[optB88-vdW] MgPbHfTiO6 in Amm2, at 6 GPa: electron effective mass m* = 0.91 mₑ
[PBEsol] InGaS3 in R3c: mh* (harmonic average over directions) = 0.611 mₑ, polycrystalline shear modulus in the Voigt-Reuss-Hill approximation = 24.40 GPa, polycrystalline Young's modulus (Hill) = 66.63 GPa, elastic stiffness constant C11 = 135.6 GPa, elastic stiffness constant C12 = 79.38 GPa
[PBE] Li8O6Pb in R-3: calculated band-gap energy = 2.60 eV
[GW (G0W0 from LDA)] B2 CsI, under an applied pressure of 1.5 GPa: calculated direct gap Eg,dir = 5.931 eV; vs lab value: CsI (Pm-3m) at ambient pressure: band gap 6.2 eV
[PET-OMat-S (machine-learned potential)] N6Nb2Ti3V in Amm2, +3% isotropic strain within the (001) plane: E_strained − E_unstrained = 30.66 meV atom⁻¹, half-trace of the in-plane stress tensor (compression negative) = 15.59 GPa
[LDA] ordered KTa0.5Nb0.5Se3 in P4/mmm: volume per atom = 25.2 Å3/atom
[PBEsol] AsO3Pb in Fm-3m: density = 8.860 g/cm³, average nearest-neighbor distance = 2.081 Å, a = 7.910 Å, mean distance d_avg of the 6 nearest atoms from the As site = 1.978 Å
[PBE] γ′-CFe4, uniaxially strained by +3% along [111]: net magnetization = 1.64 μB per atom
[PBE] AlNi in P3m1: volume per atom = 12.9 Å3/atom; vs lab value: AlNi (Pm-3m): volume 11.96 Å³/atom (diffraction)
[PBEsol] CoRuTiW in P4mm: electronic DOS in a window of about ±0.2 eV centered on the Fermi energy = 0.789 states/eV per atom, average Fermi velocity = 3.227 10⁵ m/s, DOS spin polarization near EF = -7.15 %, largest on-site spin moment = 0.689 μB
[GFN1-xTB (tight binding)] GeSi4Sn in C222_1: volume per atom = 23.7 Å3/atom
[SevenNet-l3i5 (machine-learned potential)] cubic perovskite BaO3Sn: volume per atom = 14.7 Å3/atom; vs lab value: volume 13.87 Å³/atom (diffraction)
[PBEsol] Au2CuIn in P4/mmm, +3% isotropic strain within the (001) plane: electronic DOS in a window of about ±0.2 eV centered on the Fermi energy = 0.296 states/eV per atom, average Fermi velocity = 11.47 10⁵ m/s
[LDA] ordered Zr0.25Hf0.75N in C2/m (remark: doubtful: it includes the strain energy of another functional's geometry): formation energy = -2.21 eV atom⁻¹
[LDA] filled skutterudite CeP12Ru4, under an applied pressure of 8 GPa: volume per atom = 14.3 Å3/atom
[LDA] HfO9Pb3Ti2 in Cm: formation energy = -2.68 eV atom⁻¹
[PBE] InGaN2 in P3m1, +2% biaxial strain in the (0001) plane (remark: without LO-TO splitting): highest phonon wavenumber at q = 0 (without LO–TO splitting) = 602 cm⁻¹
[HSE06] C2SiTi in P3m1: calculated direct gap Eg,dir = 1.656 eV
[PBE+D3(BJ)] SiGe3 in P3m1: volume per atom = 22.4 Å3/atom
[PBEsol] ordered IrSi0.25Ge0.75 in Cm, cell parameters taken from Co4SiGe3: average nearest-neighbor distance = 2.321 Å, mean distance d_avg of the 10 nearest atoms from the Ir site = 2.462 Å
[PBE] AlAs3GaIn2N in R3m: electronic DOS in a window of about ±0.2 eV centered on the Fermi energy = 0.121 states/eV per atom
[PET-OMAD-S+D3(BJ) (machine-learned potential)] alpha-quartz O2Si, (0001) plane strained biaxially by +2%, remaining dimensions unchanged: E_strained − E_unstrained = 2.533 meV atom⁻¹, half-trace of the in-plane stress tensor (compression negative) = 1.608 GPa
[PET-OMat-S (machine-learned potential)] Cu3NbTi in I4mm: volume per atom = 14.2 Å3/atom
[SevenNet-0 (machine-learned potential)] ordered Si2.5Ge0.5N4 in Pm: formation energy = -0.97 eV atom⁻¹
[r2SCAN] RbMgScN2 in P-4m2: calculated band-gap energy = 1.69 eV
[r2SCAN] ZrSi3C2Ge2 in P3m1: electronic DOS in a window of about ±0.2 eV centered on the Fermi energy = 0.268 states/eV per atom
[PET-OMat-S (machine-learned potential)] AgCrS4Zr in P2/m: volume per atom = 20.7 Å3/atom
[PBE] NiPd in P-3m1, uniaxially strained by -1.5% along [1-100]: electronic DOS in a window of about ±0.2 eV centered on the Fermi energy = 1.979 states/eV per atom, average Fermi velocity = 2.006 10⁵ m/s, DOS spin polarization near EF = -74.95 %, largest on-site spin moment = 0.814 μB, E_strained − E_unstrained = 1.430 meV atom⁻¹, uniaxial tensile stress (negative in compression) = -2.350 GPa
[MACE-MPA-0 (machine-learned potential)] ordered Ga0.5In0.5As0.5Sb0.5 in P3m1: volume per atom = 29.8 Å3/atom
[HSE06@PBE] ordered CdSe0.75Te0.25 in P3m1: calculated band-gap energy = 0.83 eV
[r2SCAN] HfTiO4 in I-4m2, -2.4% biaxial strain in the (001) plane (remark: doubtful): electron effective mass m* = 0.88 mₑ
[r2SCAN] CMo2NTi2 in I-4m2, under an applied pressure of 6 GPa: a = 4.224 Å, c = 8.263 Å, density = 7.066 g/cm³, average nearest-neighbor distance = 2.013 Å, shortest Ti nearest-neighbour distance = 2.037 Å, longest Ti–X distance (X = first-shell neighbor) = 2.112 Å